Simulation summary

Crystal & Space group & Case & Method & V/N [Å3/atom] & experiment \\
\hline
FePtSb & P-62m, hexagonal & at 4 GPa & MACE-MPA-0 (machine-learned potential) & 17 & - \\
ordered Hg0.5Zn0.5S & R3m, rhombohedral & +2% biaxial strain in the (0001) plane & Stillinger-Weber (force field) & 23 & - \\
SnGeSiN4 & Cm, monoclinic & - & PET-OMAD-S (machine-learned potential) & 10 & - \\
Sr2TiNbO6 & P4/mmm, tetragonal & at 4 GPa & MACE-MPA-0 (machine-learned potential) & 13 & - \\
antifluorite Mg2Sn & Fm-3m, cubic & - & LDA & 25 & volume 25.80 Å³/atom (diffraction) \\
NbWAs2P2 & Cm, monoclinic & -1.5% uniaxial strain along [001] & PET-OMat-S (machine-learned potential) & 17 & - \\
2H-Ge & - & - & LDA & 23 & Ge (Fd-3m): volume 22.64 Å³/atom (298 K, diffraction) \\
zinc-blende ZnS & - & +1% biaxial strain in the (111) plane & LDA & 19 & unstrained ZnS (F-43m): volume 19.09 Å³/atom (diffraction) \\